{"formula": "rhombohedral NpO₂F₂", "sg": "#166", "case": "nanosheet, 2 layers thick", "xc": "HSE06+D3(BJ)", "magnetic moment [μB/atom]": 0.2}
{"formula": "monoclinic Pd₅In₆ intermetallic", "sg": "#12", "case": "silver-for-palladium substitution (Ag_Pd) (site 3 of 3), 1 out of 15", "xc": "SevenNet-0 (machine-learned potential)", "substitution energy E_sub [eV]": 1.1}
{"formula": "tetragonal Pu₂Ni₂In intermetallic", "sg": "#127", "xc": "PBEsol", "remark": "not the ground state", "unit-cell edge length a [Å]": 7.092, "unit-cell edge length c [Å]": 3.752, "volumetric mass density [g cm⁻³]": 12.68, "average nearest-neighbor distance [Å]": 2.672, "min. internuclear distance [Å]": 2.511}
{"formula": "Ta3Nb4Rh", "sg": "P4/mmm", "case": "(110) surface, 6.9 Å film", "xc": "PBEsol", "E_surf [J/m2]": 2.6}
{"formula": "V2MnCo9", "sg": "P4/mmm", "case": "neutral Mn-on-Co antisite (site 1 of 4), 48-atom cell, from the pure elements", "xc": "r2SCAN", "remark": "doubtful", "ΔEf [eV]": 0.0}
{"formula": "tetragonal chromium antimonide Cr₁₅Sb", "sg": "#141", "case": "distant pair", "xc": "r2SCAN", "minimum Sb–Sb separation [Å]": 5.106}
{"formula": "orthorhombic scandium nickel silicide ScNiSi₃ (100) surface", "sg": "#65", "case": "5.7 Å thick", "xc": "HSE06", "remark": "doubtful: it includes the strain energy of another functional's geometry", "E_surf [J/m2]": 1.7}
{"formula": "Cs2AgPbBr6", "sg": "I4/m", "xc": "r2SCAN", "θD from elastic constants [K]": 148.3}
{"formula": "rhombohedral ordered Cd₀.₄Zn₀.₆Se (112̄0) surface", "sg": "#160", "case": "8.2 Å thick", "xc": "r2SCAN", "electron affinity [eV]": 3.9}
{"formula": "Cr5Mn", "case": "(100) film, about 13 Å thick ({100} on the underlying cubic axes)", "xc": "BEEF-vdW", "remark": "doubtful", "density of states N(E) averaged over approximately EF ± 0.2 eV [states/eV per atom]": 0.901, "spin polarisation near the Fermi level [%]": 15.74, "largest local magnetic moment (spin contribution) [μB]": 2.552}
{"formula": "tetragonal Ti₂Pt intermetallic", "sg": "#139", "case": "(100) surface, 9.4 Å thick", "xc": "PET-MAD-S 1.6 (machine-learned potential)", "E_surf [J/m2]": 2.4}
{"formula": "Sr2YS3", "sg": "P-3m1", "case": "neutral S vacancy (next to 6 Sr), 24-atom cell", "xc": "r2SCAN", "average outward displacement of the defect's nearest neighbors [Å]": -0.004, "greatest distance moved by any host atom [Å]": 0.018}
{"formula": "HfZrPtS6", "sg": "P3m1", "case": "As substituting for S (site 5 of 6), 1 in 24", "xc": "PBEsol", "net μ_spin per cell [μB]": 0.924, "largest local magnetic moment (spin contribution) [μB]": 0.275}
{"formula": "La3ScO6", "sg": "Amm2", "case": "(010) surface, 9.3 Å film", "xc": "HSE06", "theoretical band-gap energy [eV]": 3.8}
{"formula": "Sr2VN3", "sg": "C2/c", "xc": "HSE06", "unit-cell edge length a [Å]": 5.696, "length of lattice vector b [Å]": 10.97, "unit-cell edge length c [Å]": 12.26, "volumetric mass density [g cm⁻³]": 4.651, "average nearest-neighbor distance [Å]": 2.056, "lattice parameter β (conventional cell) [°]": 90.56, "expt.": "a = 5.71, b = 10.952, c = 12.288 Å (powder X-ray diffraction, on the paper's own axes)"}
{"formula": "tetragonal silver bismuth fluoride AgBiF₄", "sg": "#109", "xc": "r2SCAN", "heat of formation [eV/atom]": -2.1}
{"formula": "Nb6WPt", "sg": "I4/mmm", "xc": "PET-OMAD-S (machine-learned potential)", "C44 [GPa]": 52.92, "Poisson's ratio from the Hill-averaged bulk and shear moduli": 0.364, "polycrystalline longitudinal elastic wave velocity vl [km/s]": 4.715, "speed of sound (shear waves, polycrystal) [km/s]": 2.179, "θD from elastic constants [K]": 284.5}
{"formula": "tetragonal Ca₉In₄ intermetallic", "sg": "#87", "case": "(101) surface, 9.8 Å thick", "xc": "r2SCAN", "work function [eV]": 2.6}
{"formula": "rhombohedral hafnium tin platinum selenide HfSnPtSe₆", "sg": "#146", "case": "nanosheet, 2 layers thick", "xc": "rVV10", "cleavage energy [J/m2]": 0.4}
{"formula": "InGa7P8", "sg": "R3m", "case": "Al substituting for Ga (site 3 of 7), 1 in 21", "xc": "r2SCAN", "unit-cell edge length a [Å]": 3.893, "unit-cell edge length c [Å]": 76.51, "doped-site bond distance d_avg, averaged over the 4 nearest neighbours [Å]": 2.376, "volume change per atom [%]": 0.070}
{"formula": "SnSiO3", "sg": "R-3", "case": "neutral Li interstitial, 30-atom cell, from the pure elements", "xc": "HSE06", "remark": "doubtful: it includes the strain energy of another functional's geometry", "ΔEf [eV]": 0.7}
{"formula": "orthorhombic Ag₅Sn intermetallic", "sg": "#65", "xc": "PBEsol", "mean atomic volume [Å^3/atom]": 18}
{"formula": "tetragonal NiAg₂Zn₅ intermetallic", "sg": "#139", "xc": "PBEsol", "mean atomic volume [Å^3/atom]": 14}
{"formula": "tetragonal Nb₂Pt₉Au intermetallic", "sg": "#123", "case": "neutral platinum monovacancy (V_Pt) (site 1 of 4), vs. pure elements, 24 atoms/cell", "xc": "PBEsol", "ΔEf [eV]": 1.3}